First-principles data

[r2SCAN] AgAuNi2O4 (P63/mmc): maximum local spin moment = 1.170 μ_B
[SCAN] In2Mn2O7 (Fd-3m), spins ferromagnetic: maximum local spin moment = 2.802 μ_B
[PET-OMat-S (machine-learned potential)] Hg5 S4 Te1 (I-4m2): second-order elastic constant C44 = 13.85 GPa, νH = 0.373, longitudinal sound velocity vl (polycrystalline) = 2.918 km/s, shear sound speed (polycrystalline) = 1.313 km/s, Debye temperature from elastic constants = 143.8 K
[WC] Ge1 Sn1 (P6_3mc): formation energy = 0.0 eV atom⁻¹
[PBEsol] Mo1 N5 W4 (P-6m2), +1% uniaxial strain parallel to [0001]: electronic DOS in a window of about ±0.2 eV centered on the Fermi energy = 0.563 states/eV per atom, strain energy = 1.692 meV/atom, σ (uniaxial, tension positive) = 5.679 GPa
[PBE+U] Eu2 Ge2 Li1 (P4/mbm): lattice constant a = 7.791 Å, lattice constant c = 4.499 Å
[r2SCAN+rVV10] Ge2 O5 Sc2 (P-3m1): effective mass of electrons = 0.60 m0
[MACE-MPA-0 (machine-learned potential)] alpha-quartz germanium dioxide, +1.5% uniaxial strain parallel to [11-20]: strain energy = 0.510 meV/atom, σ (uniaxial, tension positive) = 0.764 GPa
[PBE] Ba2ScTaO6 (P4/mmm), -3.6% biaxial strain in the (001) plane, other dimensions held (remark: doubtful): hole effective mass mh* harmonically averaged over directions = 1.607 m0
[LDA] Br1 C1 I1 N1 Y2, two-dimensional crystal, lattice parameters set to La2CNIBr values (remark: doubtful): WF = 4.9 eV
[PET-MAD-S 1.6 (machine-learned potential)] Hg6 S3 Se2 Te1 (P3m1) (remark: without LO-TO splitting): maximum zone-center phonon frequency (no LO-TO splitting) = 263 cm-1
[HSE06@PBE] Br6 Ga1 Sb1, two-dimensional crystal, in-plane εxx = εyy = +3%: calculated smallest valence-to-conduction band gap at the same k-point = 3.114 eV
[PET-MAD-S 1.6 (machine-learned potential)] F6 Mg1 Pb2 (P-3m1): second-order elastic constant C11 = 74.15 GPa, second-order elastic constant C12 = 74.41 GPa, second-order elastic constant C13 = 50.10 GPa, second-order elastic constant C33 = 100.9 GPa, second-order elastic constant C44 = 29.82 GPa
[PET-OMat-S (machine-learned potential)] yttrium niobate (P2_1), (001) plane strained biaxially by -1%: average volume per atom = 12 Å³/atom; vs experiment: unstrained YNbO4 (C2/c): volume = 12.36 Å³/atom (diffraction)
[PBE] Au1 In1 Na6 S4 (R-3) (remark: doubtful): hole effective mass mh* harmonically averaged over directions = 1.080 m0
[PBE] LiAg4Sb2 (R-3m): electronic DOS in a window of about ±0.2 eV centered on the Fermi energy = 0.314 states/eV per atom
[PBEsol] Ge1 Pt4 Si3 (R3m): electronic DOS in a window of about ±0.2 eV centered on the Fermi energy = 0.213 states/eV per atom
[PBE] cobalt monogermanide (Pm-3m), lattice parameters set to RuGe values: magnetic moment per atom = 0.4 μB/atom
[PBE] N2 Sc1 Ti1 (P4mm): calculated band gap = 0.0 eV
[PBE+U] Eu1 O9 Si4 (P-6c2): formation energy = -3.3 eV atom⁻¹
[MS2] Y2ScAlO6 (P-6m2): formation energy = -3.5 eV atom⁻¹
[HSEsol] gallium oxide (R3m): calculated smallest valence-to-conduction band gap at the same k-point = 3.622 eV; vs experiment: Ga2O3 (β, monoclinic, C2/m): smallest direct gap = 4.76 eV
[GLLB-SC] HfZrO4 (Cmmm), +1.5% biaxial strain in the (001) plane: calculated band gap = 6.4 eV
[r2SCAN] C7 Si1 (P3m1): Debye temperature from elastic constants = 1755 K